Computed values

hybrid DFT (HSE06) gives Ba5Sb2OSe (P4/mmm, tetragonal) (remark: without LO-TO splitting) a highest Γ-point phonon frequency of 225 cm-1.

DFT (r2SCAN) gives ZrCo3B (Pm-3m) (remark: doubtful; without LO-TO splitting) a highest Γ-point phonon frequency of 675 cm-1.

DFT (r2SCAN) predicts that Zn6SeSTe4 (I222, orthorhombic) (-1.6% biaxial strain in the (010) plane) (remark: without LO-TO splitting) has a highest Γ-point phonon frequency of 271 cm-1.

rVV10 gives PtHfSe3Te (P3m1, trigonal) (-0.75% biaxial strain in the (0001) plane) (remark: without LO-TO splitting) a highest Γ-point phonon frequency of 206 cm-1.

PET-OMAD-S (machine-learned potential) predicts that ZnRb2GeTe4 (I-42m, tetragonal) (remark: without LO-TO splitting) has a highest Γ-point phonon frequency of 227 cm-1.

optPBE-vdW predicts that CdAs2 (I4122, tetragonal) (-4.5% biaxial strain in the (110) plane, other dimensions held) (remark: without LO-TO splitting) has a highest Γ-point phonon frequency of 252 cm-1.

AM05 gives GaPSSe3 (P1) (remark: without LO-TO splitting) a highest Γ-point phonon frequency of 507 cm-1.

DFT-PBEsol predicts that KO4Cl (I-42m, tetragonal) (remark: without LO-TO splitting) has a highest Γ-point phonon frequency of 1083 cm-1.

MACE-MPA-0 (machine-learned potential) predicts that InKO2 (P63/mmc, hexagonal) (+1% biaxial strain in the (11-20) plane) (remark: without LO-TO splitting) has a highest Γ-point phonon frequency of 479 cm-1.

MACE-MPA-0 (machine-learned potential) predicts that MgBaS2O8 (P-3m1, trigonal) (remark: without LO-TO splitting) has a highest Γ-point phonon frequency of 1113 cm-1.

DFT-PBEsol gives chalcopyrite InAuTe2 (remark: without LO-TO splitting) a highest Γ-point phonon frequency of 165 cm-1.

SevenNet-0 (machine-learned potential) gives ThNF (R-3m, rhombohedral) (+2.25% biaxial strain in the (0001) plane, other dimensions held) (remark: without LO-TO splitting) a highest Γ-point phonon frequency of 565 cm-1.

DFT-PBEsol gives ZrNa2Cs2S3Se (P1, triclinic) (remark: without LO-TO splitting) a highest Γ-point phonon frequency of 383 cm-1.

optB88-vdW gives L12 Pt3Cr (remark: without LO-TO splitting) a highest Γ-point phonon frequency of 192 cm-1.

DFT-PBEsol gives AlGa2N2P (Imm2, orthorhombic) (+1% biaxial strain in the (100) plane) (remark: without LO-TO splitting) a highest Γ-point phonon frequency of 629 cm-1.

r2SCAN+D3(BJ) predicts that α-BeI2 (Ibam) (remark: without LO-TO splitting) has a highest Γ-point phonon frequency of 499 cm-1.

AM05 predicts that LiSrP (P-6m2) (+2.4% biaxial strain in the (11-20) plane, other dimensions held) (remark: without LO-TO splitting) has a highest Γ-point phonon frequency of 428 cm-1.

DFT (r2SCAN) gives Ba2H3Br (P-3m1, trigonal) (+1.5% shear strain between [11-20] and [1-100]) (remark: without LO-TO splitting) a highest Γ-point phonon frequency of 906 cm-1.

PET-OMAD-S (machine-learned potential) predicts that La2Ge2Se (R-3m, rhombohedral) (at 4 GPa) (remark: without LO-TO splitting) has a highest Γ-point phonon frequency of 219 cm-1.

hybrid DFT (HSE06) predicts that Co3Si (Pm-3m, cubic) (+0.75% biaxial strain in the (111) plane) (remark: without LO-TO splitting) has a highest Γ-point phonon frequency of 308 cm-1.

rVV10 predicts that SbSe2S3F (P1, triclinic) (on the lattice of AsSe2S3F) (remark: without LO-TO splitting) has a highest Γ-point phonon frequency of 403 cm-1.

hybrid DFT (HSE06) gives ScGa2AlN4 (Cmmm) (remark: without LO-TO splitting) a highest Γ-point phonon frequency of 716 cm-1.

DFT-PBEsol gives Be3ZnSe4 (P-43m) (at 4 GPa) (remark: without LO-TO splitting) a highest Γ-point phonon frequency of 585 cm-1.

DFT (r2SCAN) predicts that In3N2P (P31m, trigonal) (remark: without LO-TO splitting) has a highest Γ-point phonon frequency of 550 cm-1.

DFT-PBEsol gives M'-LuTaO4 (P2/c) (remark: without LO-TO splitting) a highest Γ-point phonon frequency of 807 cm-1.

DFT (r2SCAN) gives alpha-quartz GeO2 (P3121, trigonal) (-3% biaxial strain in the (0001) plane) (remark: without LO-TO splitting) a highest Γ-point phonon frequency of 938 cm-1. As measured, unstrained GeO2 (P3121) has a highest zone-centre phonon of 960 cm⁻¹ (Raman).

r2SCAN+D3(BJ) predicts that Cs6OTe2 (P-3m1, trigonal) (remark: without LO-TO splitting) has a highest Γ-point phonon frequency of 224 cm-1.

PET-OMat-S (machine-learned potential) gives TiIr2Ga (I4/mmm) (remark: without LO-TO splitting) a highest Γ-point phonon frequency of 248 cm-1.

DFT-PBEsol predicts that CuAgZr2 (P4mm, tetragonal) (remark: without LO-TO splitting) has a highest Γ-point phonon frequency of 219 cm-1.

DFT (r2SCAN) gives MoSi2-type PdTi2 (I4/mmm, tetragonal) (remark: without LO-TO splitting) a highest Γ-point phonon frequency of 318 cm-1.

DFT-PBEsol gives NbB4 (Immm) (on the lattice of CrB4) (remark: without LO-TO splitting) a highest Γ-point phonon frequency of 1122 cm-1.

optB88-vdW gives SrClBr (R-3m) (remark: without LO-TO splitting) a highest Γ-point phonon frequency of 179 cm-1.